Simulation summary

Q: What does r²SCAN+U+rVV10 give for β-TiBr$_{3}$ (P6$_{3}$/mcm)?
A: The average volume per atom is 29 A^3/atom.
Experimentally, TiBr3 (R-3) has a volume of 28.21 Å³/atom (diffraction).